Al4PAs3 (Amm2) was studied in GGA-PBEsol, where its volume equals 22 Å³/atom.

Cu2WS2Se2 (Fmm2) (at 6 GPa) was studied in MACE-MPA-0+D3(BJ) (machine-learned potential), where its volume equals 19 Å³/atom.

ScLuAl2O6 (Pmma) was studied in GGA-PBE, where its volume equals 10 Å³/atom.

HfZr2TiO8 (I-42m) ([110] axis strained uniaxially by +1%) was studied in r²SCAN, where its volume equals 11 Å³/atom.

CaRuO3 (I4/mcm) was studied in GGA-PBEsol, where its volume equals 11 Å³/atom. In experiments on CaRuO3 (Pnma), the volume is 11.29 Å³/atom (diffraction).

Within SevenNet-0 (machine-learned potential), SD-Li2PNO2 (+3% biaxial strain parallel to (010)) is found to have a volume of 10 Å³/atom.

SnSi3O8 (C2/m) was studied in GGA-PBEsol, where its volume equals 9 Å³/atom.

Hf3ZrO8 (P-4m2) ([100] axis strained uniaxially by +0.5%) was studied in GGA-PBE, where its volume equals 11 Å³/atom.